Computed values

In2TiS3 (space group P21/m), on the lattice of In2TiSe3; TM (remark: doubtful: the gap is so narrow that the bands may be crossed or inverted); computed smallest direct gap: 0.104 eV
ZnWO4 (space group P2/c); HSEsol; computed smallest direct gap: 4.292 eV
Cd2Zn2Se3Te (space group C2), -1% biaxial strain in the (001) plane; mBEEF; computed smallest direct gap: 1.436 eV
ZrP2O6H2 (space group P-3m1), -0.8% biaxial strain in the (0001) plane; HSE06+D3; computed smallest direct gap: 6.279 eV; strain energy: 1.189 meV/atom; direction-averaged in-plane stress σip (positive for tension): -1.669 GPa
pseudobrookite-type Al2TiO5; DD-r²SCANH; computed smallest direct gap: 5.956 eV
tetragonal WO3 (space group P4/ncc); r2SCAN; computed smallest direct gap: 1.478 eV [experiment: WO3 (P21/c): smallest direct gap 3.5 eV (direct optical gap, photoelectrochemical)]
Pb4MgS3Se2 (space group I4mm), +4.5% shear strain between [100] and [001]; r²SCAN+rVV10 (remark: doubtful: the cells may differ in a second way, such as a distortion that only some of them made, so their differences needn't come from the stated change); computed smallest direct gap: 0.898 eV
ordered In0.25Al0.75Sb0.625As0.375 (space group P3m1), -1.5% biaxial strain in the (0001) plane, other dimensions held; TASK; computed smallest direct gap: 0.736 eV
K5PtAgO2 (space group P4/mmm); sX-LDA; computed smallest direct gap: 0.788 eV
GeSb2Te4, 2D sheet, +2% uniaxial strain along a shortest lattice vector; r2SCAN; computed smallest direct gap: 0.568 eV
chalcopyrite AgInS2 (space group I-42d), +2.25% biaxial strain in the (001) plane; HSE06; computed smallest direct gap: 1.538 eV [experiment: unstrained AgInS2 (chalcopyrite, I-42d): band gap 1.9 eV (298 K, low-temperature form)]
ordered Pb2MgSe2.5Te0.5 (space group P-3m1); HSE06; computed smallest direct gap: 0.892 eV; hole effective mass (harmonic mean over directions): 0.165 m₀; shear modulus (VRH average): 29.01 GPa; Young's modulus (Voigt–Reuss–Hill average): 73.59 GPa; elastic modulus C11: 85.45 GPa; elastic modulus C12: 33.25 GPa
SiClF3 (space group Cmc21), at 3 GPa; r2SCAN; computed smallest direct gap: 7.228 eV
BaAl2ZrO6 (space group P4/mmm); r2SCAN; computed smallest direct gap: 2.540 eV
Al6N5As (space group R3); DD-RSH-CAM; computed smallest direct gap: 3.498 eV
BaRhO6Cl (space group P312); HSE06; computed smallest direct gap: 2.524 eV
As2O3 (space group P21/m); MN12-SX; computed smallest direct gap: 5.036 eV [experiment: As2O3 (monoclinic, P21/c): band gap 4.0 eV]
LuCuO2 (space group R-3m); AM05; computed smallest direct gap: 2.720 eV
Ag2Mo2O7 (space group P-1), -2% biaxial strain in the (100) plane; GW (G₀W₀@r²SCAN); computed smallest direct gap: 3.655 eV [experiment: unstrained Ag2Mo2O7 (P-1): smallest direct gap 2.71 eV (diffuse reflectance)]
PbSnO3 (space group R-3), +4.5% uniaxial strain along [1-100]; HSE06; computed smallest direct gap: 4.211 eV [experiment: unstrained PbSnO3 (Fd-3m): band gap 2.8 eV (powder, UV-vis diffuse reflectance)]
Mg2Ga2O5 (space group P63/mmc); RS-DDH; computed smallest direct gap: 5.040 eV; optical transition energy (median): 12.44 eV
ordered Rb0.25K0.75I (space group Cmmm); WC; computed smallest direct gap: 3.872 eV
SrSc2HfO6 (space group R-3); HSE06; computed smallest direct gap: 6.282 eV; shear modulus (VRH average): 73.95 GPa; Young's modulus (Voigt–Reuss–Hill average): 189.2 GPa; elastic modulus C11: 271.0 GPa; elastic modulus C12: 109.7 GPa; elastic modulus C13: 71.97 GPa
Li2Si3O7 (space group Pbcm), +1.6% uniaxial strain along [100]; HSE06; computed smallest direct gap: 7.209 eV; strain energy: 0.849 meV/atom; uniaxial stress (tension positive): 1.413 GPa
Si (space group C2/m); GW (G₀W₀@PBE); computed smallest direct gap: 1.048 eV [experiment: Si (phase not stated): smallest direct gap 3.4 eV (4 K)]
Cs3Ag2I (space group P4/mmm), +3% uniaxial strain along [100], other dimensions held; N12-SX; computed smallest direct gap: 1.358 eV
Al4CO4 (space group Cmc21), +2% biaxial strain in the (001) plane; M06-HF; computed smallest direct gap: 10.24 eV
C16H22O8 (space group P-1), at 3 GPa; GW (G₀W₀@r²SCAN); computed smallest direct gap: 5.126 eV
Zn3STe2 (space group C222), -1.5% biaxial strain in the (001) plane; HSE06; computed smallest direct gap: 1.235 eV; strain energy: 3.674 meV/atom; direction-averaged in-plane stress σip (positive for tension): -1.528 GPa
KTaO3 (space group Pm-3m); PBEsol; computed smallest direct gap: 2.706 eV [experiment: smallest direct gap 4.15 eV (295 K, spectroscopic ellipsometry)]
ordered GaSb0.6As0.4 (space group C2); r2SCAN; computed smallest direct gap: 0.500 eV
36H-SiC, +4.5% uniaxial strain along [0001]; B1WC; computed smallest direct gap: 3.942 eV [experiment: unstrained SiC (3C, F-43m): smallest direct gap 6.0 eV (298 K)]